Computed values

ordered W0.5Mo0.5S2 (No. 187), +2% uniaxial strain along [1-100] by PBE+D3(BJ) -> lattice constant a 3.195 angstrom, lattice constant c 12.07 angstrom, mass per unit volume 6.429 g cm⁻³, mean NN distance 2.403 angstrom, distance from tungsten to the closest atom in its first coordination shell 2.407 angstrom, longest W bond length in the first coordination shell 2.423 angstrom
ordered BaZr0.5Ti0.5O3 (No. 25), at 3 GPa by DFT-PBEsol -> lattice constant a 4.080 angstrom, cell parameter along the b axis 8.068 angstrom, lattice constant c 4.127 angstrom, mass per unit volume 6.232 g cm⁻³, mean NN distance 2.131 angstrom, distance from barium to the closest atom in its first coordination shell 2.801 angstrom
simple cubic Sb, at 1 GPa by DFT-PBEsol -> lattice constant a 3.047 angstrom, mass per unit volume 7.147 g cm⁻³, mean NN distance 3.047 angstrom, distance from antimony to the closest atom in its first coordination shell 3.047 angstrom, longest Sb bond length in the first coordination shell 3.047 angstrom, ΔV/V_0 -1.589 %; vs experiment: Sb (Pm-3m) at ambient pressure: a = 3.16 Å (diffraction); Sb (trigonal, R-3m) at ambient pressure: density = 6.62 g/cm³ (293 K)
breithauptite (NiSb), -1% uniaxial strain along [0001] by DFT (r2SCAN) -> lattice constant a 3.937 angstrom, lattice constant c 5.079 angstrom, mass per unit volume 8.791 g cm⁻³, mean NN distance 2.571 angstrom, distance from antimony to the closest atom in its first coordination shell 2.604 angstrom, longest Sb bond length in the first coordination shell 2.604 angstrom; vs experiment: unstrained NiSb (NiAs type (B8), P63/mmc): a = 3.942, c = 5.155 Å (50 at.% Sb); unstrained NiSb (breithauptite, P63/mmc): density = 8.629 g/cm³ (calculated from X-ray cell)